Calculated properties

compound; symmetry; system; theory; remark; result; experiment
tetragonal AlCo₂GaMn₂Rh₂; P-4m2, tetragonal; superlattice with a 1 + 1 repeat; PBEsol+DMFT; -; "largest lasting moment of a d shell in the paramagnet 3.602 μB; largest instantaneous moment of a d shell 3.759 μB"; -
monoclinic HfS₈Sn₂Zr; P2/m, monoclinic; superlattice with a 1 + 1 repeat; BEEF-vdW; -; "onset of strong absorption (10 per μm) 1.731 eV; reflectance at 589 nm 32.89 %; refractive index at 589 nm 3.358; extinction coefficient at 589 nm 1.011; refractive index at 193 nm 2.410; extinction coefficient at 193 nm 2.303"; -
monoclinic Al₂CrGa₂Ti₄W; Pm, monoclinic; superlattice with a 4 + 4 repeat; DFT (PBEsol); doubtful: differences from other cells or methods may come from unequal k-meshes, smearings or other settings; net moment 0.24 μB/atom; -
trigonal FeNi₄Pd; P-3m1, trigonal; superlattice with a 1 + 1 repeat; MACE-MPA-0 (machine-learned potential); -; volume 12.1 Å³/atom; -
hexagonal SbSnTi₄; P-6m2, hexagonal; superlattice with a 1 + 1 repeat; r2SCAN meta-GGA; -; energy of formation -0.40 eV/atom; -
orthorhombic HfPbSn; Amm2, orthorhombic; superlattice with a 1 + 1 repeat; r2SCAN meta-GGA; -; "density 11.71 g/cm³; mean distance to the nearest neighbour 3.035 Å; lattice constant a 4.293 Å; lattice constant b 4.209 Å; lattice constant c 15.84 Å; mean distance from Sn to its 12 nearest neighbours 3.268 Å"; -
fergusonite LuNbO4; C2/c; -; r2SCAN meta-GGA; -; hole mass (harmonic mean over directions) 1.814 m_e; -
tetragonal PTa; I4₁md, tetragonal; -; HSE06 hybrid DFT; -; calculated band gap 0.00 eV; band gap = 0 eV (metallic, no gap)
CaClSTl; -; 2D slab, bilayer, 0° twist, Tl atop S; HSE06 hybrid DFT; doubtful; electron affinity 6.09 eV; -
tetragonal Ca₄Ge₂LaLuN₂; P4/mmm, tetragonal; superlattice with a 1 + 1 repeat; r2SCAN meta-GGA; -; volume 21.9 Å³/atom; -
orthorhombic AsGd₂O₈V; Pmma, orthorhombic; superlattice with a 2 + 2 repeat; DFT (PBEsol); -; elastic Debye temperature 406.8 K; -
SnZnTeSe; P3m1; -; r²SCAN+rVV10; -; mean electron mass 0.43 m_e; -
MoNi3Cu2Pd2; Pm; 2 + 2 superlattice; r2SCAN meta-GGA; -; density of states within about 0.4 eV of the Fermi level 0.922 states/eV per atom; -
NbMoW6; Pmmn; 2 + 2 superlattice; DFT (PBEsol); -; volume 15.8 Å³/atom; -
trigonal BCGePTi₄; P3m1, trigonal; superlattice with a 1 + 1 repeat; v2-sregTM; -; density of states within about 0.4 eV of the Fermi level 0.471 states/eV per atom; -
trigonal CNbTi; P-3m1, trigonal; superlattice with a 4 + 4 repeat; r²SCAN+SOC; -; density of states within about 0.4 eV of the Fermi level 0.673 states/eV per atom; -
tetragonal Ag₂Cu₂GaInSc₂; P-4m2, tetragonal; superlattice with a 3 + 3 repeat; PET-MAD-S 1.6 (machine-learned potential); -; energy of formation -0.31 eV/atom; -
TaTiSi4; F222; 1 + 1 superlattice; HSE06 hybrid DFT; -; volume 14.1 Å³/atom; -
NaCuClI; P3m1; -; AFQMC; -; cohesive energy 3.010 eV/atom; -
GeNi₃Te₂; -; 2D slab, bilayer, 0° twist, Te atop Ge; DFT-LDA; -; "density of states within about 0.2 eV of the Fermi level 0.570 states/eV per atom; binding energy of the two layers 0.376 J/m²"; -
monoclinic Mo₂PtRuSi₂; P2₁/c, monoclinic; superlattice with a 2 + 2 repeat; r2SCAN meta-GGA; -; density of states within about 0.4 eV of the Fermi level 0.703 states/eV per atom; -
orthorhombic Hf₄Rh₃Ru; Amm2, orthorhombic; -; r2SCAN meta-GGA; -; energy of formation -0.90 eV/atom; -
tetragonal AgBaBiPdSb; P4/nmm, tetragonal; superlattice with a 1 + 1 repeat; vdW-DF-cx; doubtful: it includes the strain energy of another functional's geometry; energy of formation -0.64 eV/atom; -
tetragonal CdRu₄Y₆Zn; P4/mmm, tetragonal; superlattice with a 1 + 1 repeat; r2SCAN meta-GGA; -; volume 21.2 Å³/atom; -